PBEsol predicts that ZrSc2Pt3Pd3In3 in Imm2 (+1% biaxial strain in the (100) plane) has a lowest optical phonon at the zone centre (negative if imaginary) of 25.71 cm⁻¹. PET-MAD-S 1.6+D3(BJ) (machine-learned potential) predicts that W2Mo2Se7S in Cm, monoclinic has a lowest optical phonon at the zone centre (negative if imaginary) of 18.75 cm⁻¹. PET-OMat-S (machine-learned potential) gives SrBa2Cl6 in P-62m, hexagonal a lowest optical phonon at the zone centre (negative if imaginary) of 47.69 cm⁻¹. HSE06 predicts that gadolinium orthotantalate (GdTaO4) in P2/c, monoclinic has a lowest optical phonon at the zone centre (negative if imaginary) of 105.0 cm⁻¹. HSE06 predicts that VWAuPt in Pmmm has a lowest optical phonon at the zone centre (negative if imaginary) of 65.24 cm⁻¹. MACE-MPA-0 (machine-learned potential) predicts that Be2PN3 in Cmc21, orthorhombic has a lowest optical phonon at the zone centre (negative if imaginary) of 317.7 cm⁻¹. LDA predicts that HgLiCsF6 in P312, trigonal has a lowest optical phonon at the zone centre (negative if imaginary) of 53.11 cm⁻¹. r2SCAN gives Au2C in P63/mmc, hexagonal (fixed Au2B cell) a lowest optical phonon at the zone centre (negative if imaginary) of -38.45 cm⁻¹. PBEsol predicts that GaAlBaB2O7 in R3, rhombohedral (+2.4% axial strain along [11-20] at fixed cross-section) has a lowest optical phonon at the zone centre (negative if imaginary) of 39.52 cm⁻¹, a mean electronic relative permittivity of 2.621 and a long-wavelength refractive index (mean over directions) of 1.619. HSEsol predicts that AuMoV2 in P4/mmm, tetragonal has a lowest optical phonon at the zone centre (negative if imaginary) of 123.4 cm⁻¹. N12 predicts that Sn6Si3Ge in R3m has a lowest optical phonon at the zone centre (negative if imaginary) of 31.42 cm⁻¹. PET-OMat-S (machine-learned potential) gives Ni5Ag in Cmmm (on the lattice of Ni5In) a lowest optical phonon at the zone centre (negative if imaginary) of 121.0 cm⁻¹. PET-MAD-S 1.6 (machine-learned potential) gives In6Au2AgNi3 in R-3, rhombohedral (under biaxial strain of +3% in the (0001) plane) a lowest optical phonon at the zone centre (negative if imaginary) of 49.56 cm⁻¹. r2SCAN+D3(BJ) gives Al2Ca2Se5 in P-3m1, trigonal (under biaxial strain of +1.5% in the (0001) plane) a lowest optical phonon at the zone centre (negative if imaginary) of 39.83 cm⁻¹. HSE06 gives Sn2Sr in P-3m1, trigonal a lowest optical phonon at the zone centre (negative if imaginary) of 95.82 cm⁻¹. PET-MAD-S 1.6+D3(BJ) (machine-learned potential) predicts that GaOsNbBe in F-43m, cubic has a lowest optical phonon at the zone centre (negative if imaginary) of 162.3 cm⁻¹. PBEsol gives InZnAu4La in I-4m2, tetragonal a lowest optical phonon at the zone centre (negative if imaginary) of 19.97 cm⁻¹, a resistivity from phonons at 300 K (in the basal plane) of 22.11 μΩ cm, a resistivity from phonons at 300 K (along c) of 26.28 μΩ cm, an electron-phonon coupling constant λ of 0.460 and an electrons' mean free path at 300 K of 6.883 nm. r2SCAN gives Hf5Pt3 in P-4m2 a lowest optical phonon at the zone centre (negative if imaginary) of 61.67 cm⁻¹. PBEsol gives ceria (ceric oxide) in Fm-3m, cubic (under biaxial strain of -2.4% in the (001) plane) a lowest optical phonon at the zone centre (negative if imaginary) of 303.2 cm⁻¹, a mean lattice thermal conductivity at 300 K of 22.40 W/(m K), a lattice thermal conductivity across the c axis at 300 K of 22.70 W/(m K), a lattice thermal conductivity along the c axis at 300 K of 21.78 W/(m K) and a mean lattice thermal conductivity at 300 K with a single isotope of each element of 22.46 W/(m K). Measurements on unstrained CeO2 (Fm-3m) find a thermal conductivity of 11.5 W/(m K) (ceramic, 310.9 K, bulk density 6.20 g/cm3), a thermal conductivity of 10.8 W/(m K) (300 K) and a thermal conductivity of 11.7 W/(m K) (320 K). PBEsol gives Au2BaTe2 in I4/mmm, tetragonal a lowest optical phonon at the zone centre (negative if imaginary) of 22.68 cm⁻¹. r2SCAN+D3(BJ) gives Na2FrAsTe4 in I-42m, tetragonal a lowest optical phonon at the zone centre (negative if imaginary) of 11.27 cm⁻¹. r2SCAN predicts that ZnO in P3m1 (+2.4% biaxial strain in the (0001) plane, other dimensions held) has a lowest optical phonon at the zone centre (negative if imaginary) of 60.58 cm⁻¹. r2SCAN gives Ti6SeO5 in P-62m, hexagonal (under biaxial strain of -1% in the (10-10) plane) a lowest optical phonon at the zone centre (negative if imaginary) of 176.8 cm⁻¹. r2SCAN gives Cu3Na2KP2 in R-3m, rhombohedral a lowest optical phonon at the zone centre (negative if imaginary) of 106.4 cm⁻¹. HSE06 predicts that Cu3Au-type Cu3Pt (under biaxial strain of -1.2% in the (001) plane) has a lowest optical phonon at the zone centre (negative if imaginary) of 136.5 cm⁻¹. MACE-MPA-0 (machine-learned potential) predicts that Mg2Sc3Cu in P4/mmm has a lowest optical phonon at the zone centre (negative if imaginary) of 79.17 cm⁻¹. PET-OMat-S+D3(BJ) (machine-learned potential) predicts that MgVAsO2F8 in Cm (on the lattice of MgNbVO2F8) has a lowest optical phonon at the zone centre (negative if imaginary) of 60.10 cm⁻¹. PBEsol predicts that phi-AgIn2 in I4/mcm has a lowest optical phonon at the zone centre (negative if imaginary) of 51.72 cm⁻¹. r2SCAN predicts that CdK2SiSe4 in I-4, tetragonal has a lowest optical phonon at the zone centre (negative if imaginary) of 40.37 cm⁻¹, a mean electronic relative permittivity of 4.600, a long-wavelength refractive index (mean over directions) of 2.145 and a birefringence (extraordinary less ordinary index) of -0.104. PET-OMat-S (machine-learned potential) gives GaPtTa in P63/mmc, hexagonal a lowest optical phonon at the zone centre (negative if imaginary) of 49.04 cm⁻¹. PBEsol gives Ca3SSe2 in P-3m1, trigonal (0.5 GPa) a lowest optical phonon at the zone centre (negative if imaginary) of 100.6 cm⁻¹, a mean lattice thermal conductivity at 300 K of 8.755 W/(m K), a lattice thermal conductivity across the c axis at 300 K of 9.086 W/(m K), a lattice thermal conductivity along the c axis at 300 K of 8.093 W/(m K) and a mean lattice thermal conductivity at 300 K with a single isotope of each element of 9.221 W/(m K). HSE06 predicts that ZnZr2Mg2 in I4/mmm, tetragonal has a lowest optical phonon at the zone centre (negative if imaginary) of 80.09 cm⁻¹.